DFT results

| formula | symmetry | case | method | remark | theoretical band gap Eg [eV] | experiment |
|---|---|---|---|---|---|---|
| Ti4Nb11Cu | P-43m, #215 | - | DFT (r2SCAN) | - | 0.00 | - |
| Ba3Au2F4 | I4/mmm, #139 | - | r²SCAN+rVV10 | - | 1.79 | - |
| Tl2PdS2 | Pbam, #55 | - | hybrid DFT (HSE06) | - | 0.57 | - |
| AsOBr | Pbcm, #57 | - | hybrid DFT (HSE06) | - | 3.31 | - |
| Hg2GeO4 | Fddd | - | DFT (r2SCAN) | - | 1.58 | - |
| Nowotny–Juza LiZnN | - | - | hybrid DFT (HSE06) | - | 1.90 | band gap 1.91 eV (at an unstated temperature) |
| LiSi6As3 | Cc | start: r²SCAN | GW (G₀W₀@r²SCAN) | - | 1.19 | - |
| BaPbHf2O6 | Imm2, #44 | - | hybrid DFT (HSE06) | - | 4.89 | - |
| LiMnBi | P4/nmm | - | hybrid DFT (HSE06) | - | 0.85 | - |
| Nb8Pd | Fmmm, #69 | - | DFT (PBEsol) | - | 0.00 | - |
| Li3Sb | Fm-3m | - | hybrid DFT (HSE06) | - | 1.19 | band gap 1.25 eV (β) |
| KSnBr3 | P21/m | - | hybrid DFT (HSE06) | - | 3.43 | - |
| rock-salt CsH | Fm-3m, #225 | - | DD-r²SCANH with spin-orbit coupling | - | 4.62 | band gap 4.4 eV (at zero pressure) |
| ScAlN2 | Pmc21 | - | hybrid DFT (HSE06) | - | 4.24 | - |
| cubic LiZnSb | - | - | hybrid DFT (HSE06) | - | 1.42 | - |
| LaNi2Al3 | P6/mmm, #191 | - | DFT (r2SCAN) | - | 0.00 | - |
| BaBC3N3 | R-3c, #167 | - | hybrid DFT (HSE06) | - | 2.88 | - |
| Rb2PbGeBr6 | P2_1, #4 | - | hybrid DFT (HSE06) | - | 3.21 | - |
| CsSnBr2Cl | P2_1/c, #14 | - | r²SCAN+rVV10 | - | 2.65 | CsSnBr2Cl (alloy, Pm-3m): band gap 2.1 eV (diffuse reflectance) |
| Pr4Sc5Rh7O24 | P2_1/c, #14 | - | hybrid DFT (HSE06) | 4f levels left out | 2.51 | - |
| Ta5Ge3 | I4/mcm, #140 | - | DFT (r2SCAN) | - | 0.00 | band gap 0 eV (α, metallic, no gap) |
| LiMgPdIn | F-43m | - | DFT (r2SCAN) | - | 0.00 | - |
| Ti2Os | P-3m1, #164 | - | r²SCANh | - | 0.00 | - |
| Al2SbAs | R3m | - | hybrid DFT (HSE06) | - | 1.13 | - |